First-principles data

## K5CuSbAs (R3m)
HSE06 results
calculated band gap: 1.29 eV

## AlTi5 (P-6m2), at 10 GPa
r²SCAN results
calculated band gap: 0.00 eV

## TiTaGaC (P-3m1), +3% biaxial strain in the (0001) plane, other dimensions held
r²SCAN results
calculated band gap: 0.00 eV

## ScHf2Pt3 (P4/mmm)
HSE06 results
calculated band gap: 0.00 eV

## NiPdZn2As2 (P-4m2)
HSEsol results
calculated band gap: 0.00 eV

## Cr3S2 (I4/mmm)
BEEF-vdW results
calculated band gap: 0.00 eV

## KScSe2 (P-3m1)
GW (G0W0@HSE06) results
calculated band gap: 3.27 eV

## PtAl3 (Pmmn)
HSE06 results
calculated band gap: 0.00 eV

## Cu2TlAlOSe3 (P1)
r²SCAN results
remark: doubtful: the gap is so narrow that the bands may be crossed or inverted
calculated band gap: 0.02 eV

## BiGaO2S (P4mm)
vdW-DF2 results
calculated band gap: 1.27 eV

## D022 Pd3In, +2% biaxial strain in the (110) plane
r²SCAN+SOC results
calculated band gap: 0.00 eV

## AgLaPt (P4/nmm), on the lattice of MgLaPt
MS-PBEl results
calculated band gap: 0.00 eV

## orthorhombic lead(II) oxide
LDA (VWN) results
calculated band gap: 2.00 eV
lab value: band gap = 2.7 eV (orthorhombic, indirect)

## lead sulfide (PbS) (P21/m)
LDA results
calculated band gap: 0.27 eV
lab value: PbS (Fm-3m): band gap = 0.4 eV (298 K)

## InAlPAs (Pmm2), -1.2% biaxial strain in the (010) plane
HSE06 results
calculated band gap: 1.74 eV

## TaNbCo2Si2 (P-4m2), +1.5% biaxial strain in the (001) plane, other dimensions held
WC results
calculated band gap: 0.94 eV

## CdIn4Sb4S (R3m)
r²SCAN+D3(BJ)+SOC results
calculated band gap: 0.00 eV

## GaAl2N3 (P-3m1), +1.2% shear strain between [0001] and [1-100]
DD-r²SCANH results
calculated band gap: 4.78 eV
lab value: GaAl2N3 (alloy, P63mc): band gap = 4.87 eV (film, optical transmittance and reflectance)

## W3Te5O (Cm)
TASK results
calculated band gap: 1.12 eV

## Al5As2Sb3 (R3m), on the lattice of Ga5As2Sb3
HSE06 results
calculated band gap: 1.13 eV

## Sr2ZnPAs (P21/m)
M05 results
calculated band gap: 2.13 eV

## BeAg2GeTe3Se (P1)
HSE06 results
calculated band gap: 1.24 eV

## Ba3MgO4 (Cmmm)
SOGGA results
calculated band gap: 1.64 eV

## ordered CdSe0.375Te0.625 (P3m1)
PBEsol results
calculated band gap: 0.21 eV

## ordered Hf0.75Zr0.25 (Pmm2)
HISS+SOC results
calculated band gap: 0.00 eV

## Sc3Ru2Tl (P4/mmm)
PBEsol+SOC results
calculated band gap: 0.00 eV

## Ir2TiGa (Fm-3m)
WC results
calculated band gap: 0.00 eV

## rhombohedral barium titanate, +1.6% biaxial strain in the (0001) plane
HSE06 results
calculated band gap: 4.06 eV
lab value: unstrained BaTiO3 (perovskite, P4mm): band gap = 3.3 eV (approximate)

## 6H-SiC (P63mc), +1% biaxial strain in the (11-20) plane
DD-RSH-CAM results
calculated band gap: 3.07 eV
lab value: unstrained SiC (6H, P63mc): band gap = 3.0 eV (300 K)

## KCuS (P63/mmc)
DD-r²SCANH results
calculated band gap: 1.63 eV

## NaYSeTe (R3m), on the lattice of NaBiSeTe
HSE06 results
calculated band gap: 2.18 eV

## alpha-tin, -1% biaxial strain in the (111) plane
PBEsol results
calculated band gap: 0.00 eV
lab value: unstrained Sn (Fd-3m): band gap = 0 eV (at an unstated temperature)